DFT results

| Compound | Space group | System | Method | Result | experimental value |
|---|---|---|---|---|---|
| ZnAcPO | P4/nmm, No. 129 | substitutional sulfur on the phosphorus site, site fraction 1/8 | DFT (r2SCAN) | a-axis lattice constant 4.154 Å; cell parameter along the c axis 9.011 Å; average distance from the dopant site to its 4 nearest neighbors 2.603 Å; atomic volume change ΔΩ/Ω_0 -0.049 % | - |
| Co2RhIr | I-4m2, No. 119 | - | DFT (r2SCAN) | a-axis lattice constant 3.693 Å; cell parameter along the c axis 7.385 Å; ρ_calc 13.62 g/cc; average distance from each atom to its closest neighbor 2.611 Å; minimum nearest-neighbour distance 2.611 Å | - |
| PdLaP | P63/mmc, No. 194 | - | DFT (r2SCAN) | a-axis lattice constant 4.280 Å | a = 4.269, c = 7.909 Å (Ni2In type) |
| Ag3PdHf2 | P4mm, No. 99 | substitutional copper on the palladium site, site fraction 1/4 | DFT-PBEsol | a-axis lattice constant 3.467 Å; cell parameter along the c axis 8.718 Å; average distance from the dopant site to its 10 nearest neighbors 2.813 Å; atomic volume change ΔΩ/Ω_0 -0.527 % | - |
| ZnHf5Sb3 | P63/mcm, No. 193 | - | DFT (r2SCAN) | a-axis lattice constant 8.564 Å; cell parameter along the c axis 5.741 Å | a = 8.514, c = 5.747 Å (Hf5Sn3Cu type) |
| CuBiSeTe | R-3m | - | HSE06+D3 | a-axis lattice constant 4.224 Å; cell parameter along the c axis 41.66 Å; ρ_calc 7.416 g/cc; average distance from each atom to its closest neighbor 2.720 Å; mean layer spacing 13.88 Å | - |
| HfPd6Al | P4/mmm | Zr substituting for Hf, 1 in 4 | DFT (r2SCAN) | a-axis lattice constant 3.948 Å; cell parameter along the c axis 7.795 Å; average distance from the dopant site to its 12 nearest neighbors 2.810 Å; atomic volume change ΔΩ/Ω_0 0.169 % | - |
| Fe3Al | P4/mmm | Ni substituting for Fe (next to 2 Al and 12 Fe), 1 in 24 | DFT (r2SCAN) | a-axis lattice constant 3.026 Å; cell parameter along the c axis 5.331 Å; average distance from the dopant site to its 14 nearest neighbors 2.670 Å; atomic volume change ΔΩ/Ω_0 0.028 % | - |
| mcbirneyite (V2Cu3O8) | - | - | DFT (r2SCAN) | a-axis lattice constant 5.077 Å; lattice constant b 5.427 Å; cell parameter along the c axis 6.493 Å | a = 5.185, b = 5.345, c = 6.51 Å (triclinic, powder XRD, on the paper's own axes) |
| sulphotsumoite (Bi3Te2S) | - | substitutional cobalt on the bismuth site (next to 6 Te), site fraction 1/18 | r2SCAN+rVV10 | a-axis lattice constant 4.288 Å; cell parameter along the c axis 23.64 Å; average distance from the dopant site to its 6 nearest neighbors 2.674 Å; atomic volume change ΔΩ/Ω_0 -2.219 % | - |
| PdNi5PtGe4 | P3m1 | - | DFT (r2SCAN) | a-axis lattice constant 3.927 Å; cell parameter along the c axis 11.14 Å | - |
| Pd2P2O7 | C2/c, No. 15 | substitutional gold on the palladium site (site 2 of 2), site fraction 1/8 | hybrid DFT (HSE06) | a-axis lattice constant 13.25 Å; lattice constant b 5.446 Å; cell parameter along the c axis 8.107 Å; average distance from the dopant site to its 4 nearest neighbors 2.149 Å; atomic volume change ΔΩ/Ω_0 1.447 % | - |
| Au3In4Sn2 | P-3m1 | - | DFT (r2SCAN) | a-axis lattice constant 4.715 Å; cell parameter along the c axis 11.32 Å | - |
| TlPt5P | P4/mmm, No. 123 | - | DFT (r2SCAN) | a-axis lattice constant 3.972 Å; cell parameter along the c axis 7.151 Å | - |
| cubic perovskite TaKO3 | - | substitutional cesium on the potassium site, x_Cs = 14.3% | hybrid DFT (HSE06) | a-axis lattice constant 4.004 Å; average distance from the dopant site to its 12 nearest neighbors 2.876 Å; atomic volume change ΔΩ/Ω_0 1.227 % | - |
| NbTi4HfN6 | Pm, No. 6 | substitutional lead on the titanium site (site 4 of 4), site fraction 1/8 | DFT (r2SCAN) | a-axis lattice constant 5.419 Å; lattice constant b 3.148 Å; cell parameter along the c axis 7.539 Å; average distance from the dopant site to its 6 nearest neighbors 2.389 Å; atomic volume change ΔΩ/Ω_0 6.242 % | - |
| ZnCu5Sc6 | Cmmm, No. 65 | substitutional tungsten on the scandium site (next to 7 Cu, 6 Sc and 1 Zn), site fraction 1/18 | DFT (r2SCAN) | a-axis lattice constant 4.565 Å; lattice constant b 13.70 Å; cell parameter along the c axis 6.513 Å; average distance from the dopant site to its 14 nearest neighbors 2.898 Å; atomic volume change ΔΩ/Ω_0 -1.326 % | - |
| ZnCdSeTe | Pmn21, No. 31 | - | DFT (r2SCAN) | a-axis lattice constant 4.291 Å; lattice constant b 8.772 Å; cell parameter along the c axis 6.036 Å | - |
| Cu5Pt4 | I4/mmm, No. 139 | - | DFT (r2SCAN) | a-axis lattice constant 7.924 Å; cell parameter along the c axis 3.799 Å; ρ_calc 15.29 g/cc; average distance from each atom to its closest neighbor 2.568 Å; minimum nearest-neighbour distance 2.554 Å | - |
| Cu2CdGeTe4 | I-42m | Ti substituting for Cd, 1 in 5 | DFT (r2SCAN) | a-axis lattice constant 6.168 Å; cell parameter along the c axis 12.06 Å; atomic volume change ΔΩ/Ω_0 0.065 % | - |
| Sc2Ti2N3 | P-1 | S substituting for N (next to 3 Sc and 3 Ti), 1 in 15 | DFT (r2SCAN) | a-axis lattice constant 3.159 Å; lattice constant b 5.337 Å; cell parameter along the c axis 5.541 Å; average distance from the dopant site to its 6 nearest neighbors 2.337 Å; atomic volume change ΔΩ/Ω_0 2.834 % | - |
| AgHg2InS4 | I-42m | - | DFT (r2SCAN) | a-axis lattice constant 5.912 Å; cell parameter along the c axis 11.59 Å | - |
| Al3GaP3As | Amm2, No. 38 | - | DFT (r2SCAN) | a-axis lattice constant 3.904 Å; lattice constant b 7.807 Å; cell parameter along the c axis 11.03 Å | - |
| AlAg4Au | Cmmm, No. 65 | - | DFT (r2SCAN) | a-axis lattice constant 3.921 Å; lattice constant b 12.76 Å; cell parameter along the c axis 4.048 Å; ρ_calc 10.75 g/cc; average distance from each atom to its closest neighbor 2.818 Å; minimum nearest-neighbour distance 2.818 Å | - |